Zn₅Hg₂Se₇ [I4̄m2, tetragonal]
functional: r2SCAN
volume: 25 Å3/atom

FeLaO₃ [Imma, orthorhombic], biaxial ε∥ = +1.6%, (001) plane
functional: SevenNet-l3i5 (machine-learned potential)
volume: 13 Å3/atom
observed: unstrained FeLaO3 (Pnma): volume = 12.10 Å³/atom (50 K, diffraction)

Zr₆GeBi₂ [P6̄2m, hexagonal], P6̄2m-ordered, unlike-pair fraction 50%
functional: PBEsol
volume: 22 Å3/atom

Al₄AgCoRu₃ [Fmm2, orthorhombic], biaxial ε∥ = +3.6%, (001) plane
functional: SevenNet-l3i5 (machine-learned potential)
volume: 15 Å3/atom

Al₅Cr [P6̄2m, hexagonal]
functional: PBEsol
volume: 15 Å3/atom

BAlN₂ [Pca2₁, orthorhombic]
functional: PET-MAD-S 1.6 (machine-learned potential)
volume: 8 Å3/atom

AgNb₂ [I4/mmm, tetragonal]
functional: r2SCAN
volume: 18 Å3/atom

PbCdAs₂ [Ama2, orthorhombic]
functional: WC
volume: 29 Å3/atom

AlAgSiS₄ [I4̄, tetragonal]
functional: r2SCAN
volume: 22 Å3/atom

Co₃Pt₂Si₄ [P3m1, trigonal]
functional: PBEsol
volume: 13 Å3/atom

ZnCdMg₂O₄ [P3m1, trigonal]
functional: r2SCAN+D4
volume: 13 Å3/atom

Zn₂V₃ [I4/mmm, tetragonal], uniaxially strained by +1.5% along [110]
functional: N12
volume: 13 Å3/atom